First-principles data

Q: What does HLE17 give for orthorhombic InGa3As2P2 [Amm2, orthorhombic]?
A: The calculated lowest direct bandgap is 0.632 eV.

Task: estimate the HSE06 hybrid DFT result for rhombohedral GaAlO3 [R3c, rhombohedral].
Answer: calculated lowest direct bandgap 5.967 eV
Measurements on GaAlO3 (alloy, R-3c) find a band gap of 6.45 eV (film, XPS energy-loss onset).